r²SCAN+rVV10 gives Cs2PbF6 (space group P-3m1) (external pressure of 3 GPa) a volume of 17.6 Å³ per atom.
SG4 predicts that MgYPdAu (space group F-43m) has a density of states within about 0.2 eV of the Fermi level of 0.564 states/eV per atom, a mean Fermi velocity of 6.873 10⁵ m/s, a Drude plasma energy (mean over directions) of 6.433 eV and a resistivity times mean free path, ρλ (mean over directions) of 9.024 10⁻¹⁶ Ω m².
PBEsol gives Al3GaO6 (space group Pc) (-2% [010] uniaxial strain) an energy relative to the unstrained cell of 4.285 meV/atom and a uniaxial stress, positive in tension of -8.022 GPa.
MS2 gives Mn3CdN (space group Pm-3m) (with the lattice vectors of Mn3ZnN) a theoretical band gap of 0.00 eV.
PET-OMat-S (machine-learned potential) gives Hf2AlC MAX phase (remark: without LO-TO splitting) a highest zone-center phonon frequency of 597 cm⁻¹.
PBEsol gives BaGeO3 (space group R-3) (under biaxial strain of +1% in the (11-20) plane) a theoretical smallest direct gap of 3.570 eV.
HISS+SOC predicts that PdTe (space group Cmcm) has a volume of 23.0 Å³ per atom. In experiments on PdTe (P63/mmc), the volume is 21.17 Å³/atom (diffraction).
r2SCAN gives Al4NPAs2 (space group Pm) a mean distance from the Al site to its first shell of neighbours of 2.189 Å.